DFT results

In3Ru2Ti3 (P-62m, hexagonal) by PET-MAD-S 1.6 (machine-learned potential) → E_form -0.39 eV/atom
AlCoMnNi (F-43m, cubic) by PET-OMat-S (machine-learned potential) → E_form -0.40 eV/atom
Al6As4GaP3 (C2/m, monoclinic) by GGA-PBEsol (remark: without LO-TO splitting) → highest optical phonon frequency at Γ 313 1/cm
Cu2InAlTe4 (I-4) by PET-OMat-S+D3(BJ) (machine-learned potential) → lowest Γ-point phonon frequency excluding acoustic modes (imaginary reported as negative) 44.72 1/cm, mean κ_lat (T = 300 K) 6.276 W/m·K, κL perpendicular to c at room temperature 6.557 W/m·K, lattice thermal conductivity in the c direction at room temperature 5.713 W/m·K, mean κ_lat of the monoisotopic crystal at room temperature 6.367 W/m·K
CdIrRhTi (I-4m2, tetragonal), on the lattice of TiIrRhIn by GGA-PBEsol → lowest Γ-point phonon frequency excluding acoustic modes (imaginary reported as negative) 126.6 1/cm
CdIn6W3Zn2 (Fmmm, orthorhombic), on the lattice of W3Zn2CdAl6 by r²SCAN → N(E) within ~0.4 eV of EF 0.131 states/eV per atom
Pb2Pt3SiTi3 (P3m1, trigonal) by r²SCAN → ρ_calc 11.12 g/cm^3, average nearest-neighbour interatomic distance 2.582 Å, lattice constant a 4.321 Å, c-axis length 10.82 Å, ⟨dNN⟩ (Pb site, 4-fold coordination) 2.720 Å
AgBr2Cs (P4/nmm, tetragonal) by GGA-PBEsol → cell volume per atom 34.1 A^3/atom [experiment: AgBr2Cs (Cmcm): volume 33.86 Å³/atom (diffraction)]